As measured, LiAl (Fd-3m) has a formation enthalpy of -48.1 kJ/mol (298 K). According to r2SCAN meta-GGA, β-lithium aluminide (Fd-3m, cubic) has a formation energy of -0.19 eV/atom.
At the HSEsol level, NaCl-type ytterbium(III) phosphide shows a net magnetic moment of 0.38 μB/atom.
In the lab, TmPO4 (I41/amd) shows a volume of 11.62 Å³/atom (diffraction). At the BEEF-vdW level, TmPO4 (I41/amd) shows a volume of 11.9 Å³/atom.
At the MS2 level, Ba3V2O8 (R-3m) shows a formation energy of -2.98 eV/atom.
Experiment gives Tm (P63/mmc) a = 3.543, c = 5.571 Å (diffraction). According to B3LYP, hcp Tm (P63/mmc) has a lattice constant a of 3.576 Å and a lattice constant c of 5.641 Å.
When TlBiTe2 (R-3m) is measured, a = 4.526, c = 23.12 Å (X-ray diffraction). According to DFT (PBE), TlBiTe2 (R-3m) has a lattice constant a of 4.584 Å and a lattice constant c of 23.939 Å.
When ZnS (F-43m) is measured, the shear modulus is 32.3 GPa (sphalerite, isotropic polycrystal average), the Young's modulus is 87.6 GPa, the Poisson's ratio is 0.28 (Cleartran grade), the C11 is 100 GPa (sphalerite, single crystal, 298 K) and the C12 is 65.3 GPa (zincblende, 300 K). According to B3LYP, zinc-blende ZnS has an isotropic shear modulus of 35.1 GPa, an isotropic Young's modulus of 89.8 GPa, an isotropic Poisson's ratio of 0.280, an elastic constant C11 of 97.6 GPa, an elastic constant C12 of 53.3 GPa and an elastic constant C13 of 53.3 GPa.
As measured, SiP (Cmc21) has a band gap of 1.71 eV. According to PBE0, orthorhombic SiP (Cmc21) (on the r2SCAN+rVV10 structure) has a calculated band gap of 2.53 eV.
According to G₀W₀@HSE06, KSi<sub>2</sub>P<sub>3</sub> (C2/c, monoclinic) (with r2SCAN cell and atomic positions) has a calculated least direct gap of 2.23 eV.
Measurements on Li2EuGeS4 (I-42m) find a band gap of 2.54 eV (tetragonal). At the DFT (PBE) level, Li2EuGeS4 (I-42m) shows a calculated band gap of 0.16 eV.
In experiments on TeI4 (I41/amd), a = 16.12, c = 11.2 Å (tetragonal, X-ray diffraction). At the optB88-vdW level, tellurium(IV) iodide (I4<sub>1</sub>/amd, tetragonal) shows a lattice constant a of 16.964 Å and a lattice constant c of 11.810 Å.
At the vdW-DF-cx, Reuss's bound, as under hydrostatic pressure level, YAB (yttrium aluminium borate) (R32, rhombohedral) shows a bulk modulus of 186 GPa.
Measurements on PdS2 (Pbca) find a formation enthalpy of -81.2 kJ/mol (298 K). According to DFT (PBE), orthorhombic palladium disulfide (Pbca, orthorhombic) has a formation energy of -0.29 eV/atom.
Experimentally, CrTe2 (P-3m1) has a = 3.79, c = 6.1 Å (1T, quoted from earlier experiment). According to BEEF-vdW, 1T-CrTe2 (P-3m1) has a lattice constant a of 3.873 Å and a lattice constant c of 6.306 Å.
Experimentally, Ag2MoO4 (Fd-3m) has a volume of 14.45 Å³/atom (298 K, diffraction). At the r2SCANh level, cubic silver orthomolybdate shows a volume of 14.4 Å³/atom.
Experimentally, ZrO2 (P42/nmc) has a band gap of 5.8 eV (tetragonal). At the HSE06+D3 level, t-zirconium(IV) oxide shows a calculated band gap of 5.75 eV.